Q: What does r2SCAN+D4 give for C6O3N6 in P21, #4?
A: The magnetic moment is 0.0 μB/atom.

Q: What does DFT (r2SCAN) give for the (0001) kagome Fe3Sn2 surface?
A: The surface energy σ is 0.9 J m⁻².

Q: What does r2SCAN+rVV10 give for the (210) facet of CaTh3N4 (calcium thorium nitride) in Pm-3m, #221?
A: The surface energy σ is 1.7 J m⁻².

Task: estimate the r2SCAN+rVV10 result for the (011) facet of Ca4ZrN4 (calcium zirconium nitride) in P-1, #2.
Answer: surface energy σ 1.3 J m⁻²

Q: What does DFT (r2SCAN) give for Sc3Tc in P63/mmc?
A: The magnetic moment is 0.0 μB/atom.

As measured, Lu2O3 (Ia-3) has a band gap of 5.79 eV (optical spectra).
Q: What does hybrid DFT (HSE06) give for C-type Lu2O3?
A: The calculated E_gap is 5.4 eV.

Q: What does DFT (r2SCAN) give for the (0001) surface of Er3Co2Ga4 in P-6?
A: The surface energy σ is 1.5 J m⁻².

Task: estimate the diffusion Monte Carlo on cohesion (with LDA's fixed nodes, against r2SCAN) result for AlOF in Pnma, #62.
Answer: DMC correction to the cohesive energy 0.01 eV atom⁻¹